{"formula": "TiBiO4", "sg": "#63", "xc": "DFT (LDA)", "remark": "doubtful: it includes the strain energy of another functional's geometry", "energy of formation [eV per atom]": -2.29}
{"formula": "β-MgMoO4", "sg": "#12", "xc": "r2SCAN0", "calculated widest gap near the Fermi level [eV]": 6.461, "calculated gap between filled and empty levels [eV]": 6.461, "experimental value": "optical gap = 4.97 eV (the energy at which the edge's Urbach tails converge, from 100 to 500 K, by optical absorption, on a single crystal)"}
{"formula": "PbAl2TiO6", "sg": "#15", "case": "neutral missing Ti atom, 40-atom supercell, elemental reference states", "xc": "r2SCAN+rVV10", "defect formation energy [eV]": 12.40}
{"formula": "FeCo4Pd3Pt2", "sg": "#47", "xc": "DFT-r2SCAN", "density of states within about 0.4 eV of the Fermi level [states/eV per atom]": 0.792, "spin polarisation near the Fermi level [%]": -63.55, "largest spin moment on one atom [μB]": 3.240}